ordered Ge<sub>0.5</sub>SiSn<sub>0.5</sub>C in P3m1, No. 156, neutral vacancy on the Ge sublattice (V<sub>Ge</sub>) (site 1 of 2), 48-atom cell
functional: GGA-PBE
DOS within ~0.4 eV of E<sub>F</sub>: 0.108 states/eV per atom

ordered TaSi<sub>0.5</sub>Ge<sub>0.5</sub> in Imm2, No. 44, neutral vacancy on the Ta sublattice (V<sub>Ta</sub>), 32-atom cell
functional: r2SCAN+SOC
DOS within ~0.4 eV of E<sub>F</sub>: 0.432 states/eV per atom

D03 Fe<sub>3</sub>Si
functional: DFT-LDA
DOS within ~0.4 eV of E<sub>F</sub>: 0.978 states/eV per atom
highest spin moment of any atom: 2.281 μ_B
experimental value: ordered moment = 1.2 μB (for Fe)

ordered HfZr<sub>0.5</sub>Ti<sub>1.5</sub>CN<sub>2</sub> in Amm2, No. 38
functional: GGA-PBEsol
remark: doubtful: the k-mesh, or the interpolation on it, may be too coarse
DOS within ~0.4 eV of E<sub>F</sub>: 0.314 states/eV per atom

NbMoSe<sub>4</sub> in P-6m2, No. 187
functional: PBE+D3(BJ)
DOS within ~0.4 eV of E<sub>F</sub>: 0.387 states/eV per atom

In2AlNAs2 in Imm2, neutral H interstitial, 30-atom cell
functional: GGA-PBEsol
DOS within ~0.4 eV of E<sub>F</sub>: 0.147 states/eV per atom

TaRuCo<sub>2</sub> in P4/mmm, No. 123, neutral vacancy on the Co sublattice (V<sub>Co</sub>), 32-atom cell
functional: r2SCAN meta-GGA
DOS within ~0.4 eV of E<sub>F</sub>: 0.997 states/eV per atom

tetragonal K₂WBr₂Cl₄ in I4/mmm
functional: r2SCAN meta-GGA
remark: doubtful
DOS within ~0.4 eV of E<sub>F</sub>: 0.781 states/eV per atom

NiCu<sub>3</sub>Al<sub>4</sub> in P4/mmm, No. 123
functional: revTPSS
DOS within ~0.4 eV of E<sub>F</sub>: 0.237 states/eV per atom

SrGa2 in P6/mmm, neutral Sr vacancy, 24-atom cell
functional: rev-vdW-DF2
DOS within ~0.4 eV of E<sub>F</sub>: 0.529 states/eV per atom

CdI2-type PtSe<sub>2</sub>
functional: DFT-LDA
DOS within ~0.4 eV of E<sub>F</sub>: 0.279 states/eV per atom

ZrSnTe<sub>4</sub> in P-3m1, No. 164, In replacing Sn (In<sub>Sn</sub>), 1 in 4
functional: r2SCAN meta-GGA
DOS within ~0.4 eV of E<sub>F</sub>: 0.330 states/eV per atom

HfTa<sub>3</sub>C<sub>4</sub> in R-3m, No. 166, neutral N at an interstitial site (N<sub>i</sub>), under +3% of biaxial strain in the (111) plane, 32-atom cell
functional: GGA-PBE
DOS within ~0.4 eV of E<sub>F</sub>: 0.287 states/eV per atom

Nb<sub>3</sub>S<sub>4</sub> in P6<sub>3</sub>/m, No. 176
functional: GGA-PBEsol
DOS within ~0.4 eV of E<sub>F</sub>: 0.403 states/eV per atom

SrPtSb in P-6m2
functional: r2SCAN meta-GGA
DOS within ~0.4 eV of E<sub>F</sub>: 0.461 states/eV per atom
Γ-point frequency of the computational cell's topmost phonon branch: 196.6 1/cm

PbCSi<sub>6</sub> in R3m, No. 160
functional: GFN1-xTB (tight binding)
DOS within ~0.4 eV of E<sub>F</sub>: 0.400 states/eV per atom

ScRuP in P-62m, No. 189, neutral vacancy on the Sc sublattice (V<sub>Sc</sub>), 27-atom cell
functional: DFT-LDA
DOS within ~0.4 eV of E<sub>F</sub>: 0.365 states/eV per atom

Ga<sub>4</sub>As<sub>3</sub>N in P-43m, No. 215, Ge replacing As (Ge<sub>As</sub>), 1 in 12
functional: DFT-LDA
DOS within ~0.4 eV of E<sub>F</sub>: 0.175 states/eV per atom

Al<sub>3</sub>V<sub>3</sub>N<sub>8</sub> in P-6, No. 174
functional: GGA-PBEsol
remark: doubtful
DOS within ~0.4 eV of E<sub>F</sub>: 0.161 states/eV per atom

La in I4/mmm
functional: r2SCAN meta-GGA
DOS within ~0.4 eV of E<sub>F</sub>: 1.610 states/eV per atom

SiTe2, In substituting for Si in a sheet, 14.3% In
functional: DFT-LDA
DOS within ~0.4 eV of E<sub>F</sub>: 0.489 states/eV per atom

LiPtF<sub>6</sub> in R-3, No. 148, neutral interstitial Li (Li<sub>i</sub>), 32-atom cell
functional: GGA-PBEsol
DOS within ~0.4 eV of E<sub>F</sub>: 0.479 states/eV per atom

3R-CaSi<sub>2</sub>
functional: rSCAN
DOS within ~0.4 eV of E<sub>F</sub>: 0.252 states/eV per atom

CaCu5-type SrCu<sub>5</sub> in P6/mmm, No. 191, Zr replacing Sr (Zr<sub>Sr</sub>), 16.7% Zr
functional: GGA-PBEsol
DOS within ~0.4 eV of E<sub>F</sub>: 0.467 states/eV per atom